First-principles data

CaZnCd2F8 [Immm] was studied in PET-OMat-S (machine-learned potential), where its average volume per atom equals 15 Å³ per atom.
Within GGA-PBE, GaMg3O6Sc [R3m, #160] is found to have an average volume per atom of 12 Å³ per atom.
C2HfSi [R3m, #160] (6 GPa) was studied in GGA-PBE, where its computed min. direct gap equals 1.246 eV.
SC16 gallium(III) arsenide [Pa-3, #205] was studied in GFN1-xTB (tight binding) (remark: without LO-TO splitting), where its highest phonon wavenumber at q = 0 (without LO–TO splitting) equals 229 cm^-1. Experiment gives GaAs (F-43m) a highest zone-centre phonon of 267.5 cm⁻¹ (zone-centre TO phonon).
Within GGA-PBEsol, a 2D form of Pt3S8Sn is found to have a unit-cell parameter a of 7.121 angstrom, an average nearest-neighbor distance of 2.397 angstrom and a height difference Δz between the highest and lowest atoms of 2.614 angstrom.
BaClF [P4/nmm, #129] (under biaxial strain of -0.5% in the (100) plane) was studied in PET-OMat-S (machine-learned potential), where its average volume per atom equals 24 Å³ per atom. Experiment gives unstrained BaClF (P4/nmm) a volume of 23.25 Å³/atom (diffraction).
Within SevenNet-l3i5 (machine-learned potential), C2SiSn [P6_3mc, #186] (+0.75% strain applied along the [11-20] axis) is found to have a strain energy of 0.527 meV atom⁻¹ and an applied uniaxial stress (σ > 0 for tension) of 1.695 GPa.
HfO2 [P42/nmc] was studied in GGA-PBE (remark: doubtful), where its reciprocal of the direction-averaged inverse hole effective mass equals 1.248 m0, its modulus of rigidity (Hill average) equals 48.21 GPa, its VRH Young's modulus equals 132.8 GPa, its stiffness matrix element C44 equals 6.63 GPa and its VRH Poisson's ratio equals 0.377. In the lab, HfO2 (P21/c) shows a shear modulus of 109.2 GPa (powder, sonic resonance at room temperature). In the lab, HfO2 (phase not stated) shows a Young's modulus of 220 GPa and a Poisson's ratio of 0.2.
Ga4As3Sb [R3m] was studied in DFT-LDA, where its ΔEf equals -0.3 eV per atom.
GeO4Si [C222_1, #20] was studied in GGA-PBEsol, where its average volume per atom equals 15 Å³ per atom.
AlGaN2 [P3m1, #156] (under biaxial strain of -1% in the (11-20) plane) was studied in r²SCAN, where its strain energy equals 2.870 meV atom⁻¹ and its ⟨σ∥⟩ (tension positive) equals -4.235 GPa.
Within SevenNet-0 (machine-learned potential), cubic lanthanum aluminum oxide is found to have a ΔEf of -3.3 eV per atom. In the lab, La2Al2O6 (R-3c) shows a formation enthalpy of -3588 kJ/mol (298 K).
Within AM05, IrCo [R-3m] (+1.6% uniaxial strain along [11-20]) (remark: not the ground state) is found to have a computed bandgap of 0.0 eV.
lutetium orthotantalate [Pnc2, #30] (constrained to the ScTaO4 lattice) was studied in GGA-PBEsol (remark: doubtful), where its mean Lu-site bond distance (CN = 6) equals 2.162 angstrom.
Within GGA-PBE, GeSc2Se2Te2 [Imm2, #44] is found to have an average volume per atom of 27 Å³ per atom.
Within GGA-PBE, a 2D form of Cl2NiO2Sn (uniaxially strained by +1.5% along a shortest lattice vector) (remark: doubtful) is found to have an E_vac − EF of 4.8 eV.